compound & symmetry & case & theory & remark & result & measured \\
\hline
YScSe2 & Cm & - & LDA & - & calculated electronic band gap 0.00 eV & - \\
Pd₄Ge & Cmmm, #65 & - & r2SCAN & - & atomic volume 15.8 A^3/atom & - \\
OsPdSb & F-43m & - & r2SCAN & without LO-TO splitting & top zone-centre optical mode 220 cm^-1 & - \\
Ta₂O₅ & Cmmm, #65 & -1% equibiaxial strain in (001) & PET-OMAD-S (machine-learned potential) & - & atomic volume 13.5 A^3/atom & unstrained Ta2O5 (Pmmm): volume = 12.73 Å³/atom (diffraction) \\
WAlS4 & C2/m & - & vdW-DF3-opt2 & - & ΔEf -0.84 eV atom⁻¹ & - \\
Ba₂ScVO₆ & Fm3̄m, #225 & - & r2SCAN & - & atomic volume 13.1 A^3/atom & - \\
SrC₂N₂Se₂ & C2/c, #15 & - & LDA & - & ΔEf -0.37 eV atom⁻¹ & - \\
Sc₄Zr₂In₂ON & I4/mmm, #139 & - & MS-PBEl & - & average DOS within approximately ±0.4 eV of the Fermi level 0.668 states/eV per atom & - \\